AgInTe2O8 (space group C2/m) / r²SCAN+SOC / volume 16.0 Å³/atom
Mg-La-Cu compound MgLaCu2 (space group Fm-3m), under biaxial strain of +3.6% in the (111) plane / DFT-PBEsol / volume 20.4 Å³/atom
YGaGe2 (yttrium gallium germanide) (space group P4/mmm) / r²SCAN+rVV10 / volume 19.5 Å³/atom
Ba-Zn-Ag-Ga compound BaZn2AgGa (space group I4mm) / PET-OMAD-S (machine-learned potential) / volume 21.9 Å³/atom
Ac2Lu2TeS5 (space group Amm2) / DFT-r2SCAN / volume 26.4 Å³/atom
ordered Sc0.5In0.5N (space group R-3m), at 15 GPa / WC / volume 11.2 Å³/atom
Co-Al-Ga compound Co3Al2Ga (space group P-3m1) / TM / volume 11.3 Å³/atom
CdZn2SSe2 (space group Cm), +3% uniaxial strain along [100] / Stillinger-Weber (force field) / volume 23.7 Å³/atom
Ag2ZnPbS4 (silver zinc lead sulfide) (space group I-4) / DFT-PBEsol / volume 23.0 Å³/atom
Cs2Rb2BeAsP (space group R3m), under biaxial strain of +2.25% in the (0001) plane / DFT-PBEsol / volume 39.5 Å³/atom
Ga2ZnGeN4 (space group I-4) / PET-OMAD-S (machine-learned potential) / volume 11.3 Å³/atom
ordered Hg0.75Zn0.25Se0.5Te0.5 (space group Pmm2) / DFT-r2SCAN / volume 30.6 Å³/atom
Y2ZrC2N (space group C2/m) / BEEF-vdW / volume 14.7 Å³/atom
AgAlSnS4 (silver aluminum tin sulfide) (space group I-4) / DFT-r2SCAN / volume 24.2 Å³/atom
Zr4Fe2Pt2Bi3Sb (space group C2) / DFT-PBEsol / volume 20.6 Å³/atom
Th2N2Se (space group P-3m1), [1-100] axis strained uniaxially by +1% / LAK / volume 21.1 Å³/atom
Ba-Au-Ga compound BaAu2Ga2 (space group I4/mmm), [001] axis strained uniaxially by +1.5% / DFT-r2SCAN / volume 23.3 Å³/atom
YScCTe (space group P-6m2) / HISS / volume 20.1 Å³/atom
Sc-Cu-Cd compound ScCu4Cd (space group F-43m) / r²SCAN+SOC / volume 14.2 Å³/atom
Na2MgC2O6 (space group R-3m) / DFT-HSE06 / volume 10.7 Å³/atom [lab value: Na2MgC2O6 (R-3): volume = 10.54 Å³/atom (diffraction)]
Ti4ZnInN2 (titanium zinc indium nitride) (space group P-6m2), [1-100] axis strained uniaxially by -2% / DFT-PBEsol / volume 13.2 Å³/atom
RbCrS2 (rubidium chromium sulfide) (space group R3m), under biaxial strain of -1% in the (10-10) plane / SevenNet-l3i5 (machine-learned potential) / volume 21.6 Å³/atom
Sc3ZnN (scandium zinc nitride) (space group P63/m) / DFT-PBEsol / volume 16.9 Å³/atom
BaSrCu3O5 (barium strontium copper oxide) (space group Amm2), under biaxial strain of -2% in the (001) plane / DFT-PBEsol / volume 13.5 Å³/atom